Calculations on Ca4GeSe5 (P21/m) with r2SCAN+rVV10 yield a volume of 25 Å³ per atom.
Calculations on Na4MgWN4 (I222) with HSE06 yield a volume of 15 Å³ per atom.
Calculations on MnAuSe2 (P63/mmc) with r2SCAN yield a volume of 23 Å³ per atom.
Calculations on Nd12Pt7In (I4/mcm) with r2SCAN yield a volume of 27 Å³ per atom.
Calculations on RuTa4N3 (P-6m2) with r2SCAN yield a volume of 12 Å³ per atom.
With r2SCAN, we obtain for HfNiH3 (Pnma) a volume of 8 Å³ per atom.
With r2SCAN, we obtain for La17ScZn17GeSi18 (Pm) a volume of 22 Å³ per atom.
With r2SCAN, we obtain for Ti3WCo2O (Fd-3m) a volume of 13 Å³ per atom.
Calculations on GaAl(BO3)2 (P2/c) with r2SCAN yield a volume of 8 Å³ per atom.
With r2SCAN, we obtain for NiSe (F-43m) a volume of 18 Å³ per atom. As measured, NiSe (P63/mmc) has a volume of 15.55 Å³/atom (diffraction).
With r2SCAN, we obtain for KCa2W2ReO12 (C2/c) a volume of 14 Å³ per atom.
Calculations on Sr6ZrO8 (Fm-3m) with PBE0 yield a volume of 17 Å³ per atom.